Computed values

| formula | symmetry | case | method | remark | result | experimental value |
|---|---|---|---|---|---|---|
| ferroelectric LiNbO3 | R3c | - | PBE | - | calculated band gap Eg 3.6 eV | optical gap = 3.8 eV (single crystal, onset of fundamental absorption, approximate) |
| PbHgSe2 | - | sheet, +0.75% biaxial strain in its plane | HSE03 | - | calculated smallest direct gap 0.835 eV | - |
| orthorhombic AsBiMg3 | Cmme | - | AM05 | doubtful: it relaxed to a cell whose proportions differ from the given one's by over 8% | E_f -0.2 eV/atom | - |
| cubic O3SnTi | Pm-3m | keeping the PbTiO3 lattice | r2SCAN+rVV10 | - | direction-averaged hole mass mh (harmonic mean) 0.369 mₑ | - |
| Nb3MoRu4 | Pmmm | - | PBEsol | - | density of states N(E) averaged over approximately EF ± 0.2 eV 1.214 states/eV per atom | - |
| rhombohedral AlLa2O6Ru | R-3 | -0.5% [0001] uniaxial strain | LDA (VWN) | - | net magnetic moment μ 0.1 Bohr magnetons per atom | - |
| monoclinic O6Si2Ti | C2 | - | MACE-MPA-0 (machine-learned potential) | - | V/N 15 Å³/atom | - |
| TaNbP2 | Pmm2 | - | rev-vdW-DF2 | - | V/N 16 Å³/atom | - |
| tetragonal HfO8Sn3 | P-42m | under an applied pressure of 2 GPa | PBEsol | - | effective mass of electrons 0.23 mₑ | - |
| rhombohedral AlC2Hf | R-3m | under biaxial strain of +2% in the (0001) plane | LAK | - | density of states N(E) averaged over approximately EF ± 0.2 eV 0.489 states/eV per atom; mean Fermi speed 4.732 10⁵ m/s; E_strain 11.74 meV per atom; average of the two in-plane principal stresses (tension taken as positive) 8.355 GPa | - |
| tetragonal As2CdPb | P-4m2 | under an applied pressure of 2 GPa | PET-MAD-S 1.6 (machine-learned potential) | - | min. optical phonon freq. at Γ (imag. as negative) 31.83 cm-1 | - |
| cubic NiPdSi | F-43m | - | r2SCAN | - | density of states N(E) averaged over approximately EF ± 0.2 eV 0.558 states/eV per atom; mean Fermi speed 7.266 10⁵ m/s; C11 187.4 GPa; C12 159.1 GPa; C44 -7.62 GPa | - |
| trigonal InN2Tl | P3m1 | under biaxial strain of +1% in the (10-10) plane | PBE | - | E_strain 1.810 meV per atom; average of the two in-plane principal stresses (tension taken as positive) 1.633 GPa | - |
| Ni3S4 | Fd-3m | +1.5% uniaxial strain along [111] | PBEsol | - | V/N 14 Å³/atom | unstrained Ni3S4 (Fd-3m): volume = 15.10 Å³/atom (diffraction) |
| trigonal Co2Mn2O9Ta2 | P-3c1 | - | r2SCAN | - | net magnetic moment μ 1.1 Bohr magnetons per atom | - |
| tetragonal Ag9AuIn2 | P4/mmm | - | MACE-MPA-0 (machine-learned potential) | - | min. optical phonon freq. at Γ (imag. as negative) 41.63 cm-1 | - |
| tetragonal HgPb4Pd | I422 | - | rSCAN | - | density of states N(E) averaged over approximately EF ± 0.2 eV 0.392 states/eV per atom | - |
| tetragonal B2Ga3N5 | I-4m2 | - | PBE0 | - | calculated band gap Eg 5.0 eV | - |
| vacancy-ordered double perovskite rubidium hexaiodopalladate | - | +3% [111] uniaxial strain | PBEsol | - | E_strain 1.990 meV per atom; uniaxial stress (+ tensile, − compressive) 0.551 GPa | - |
| Mg2SeSO2 | R3m | - | SevenNet-l3i5 (machine-learned potential) | - | E_f -1.2 eV/atom | - |
| orthorhombic O4SiSn | C2221 | - | PBE+D3(BJ) | - | calculated band gap Eg 3.0 eV | - |
| rhombohedral Al2NbTi | R-3m | - | PBE | - | V/N 17 Å³/atom | - |
| rhombohedral thallium bismuth selenide | R-3m | under biaxial strain of -1% in the (0001) plane | SevenNet-l3i5 (machine-learned potential) | - | V/N 31 Å³/atom | - |
| trigonal MoN2W | P-3m1 | under biaxial strain of +2% in the (10-10) plane | revPBE | - | density of states N(E) averaged over approximately EF ± 0.2 eV 0.469 states/eV per atom; mean Fermi speed 7.020 10⁵ m/s | - |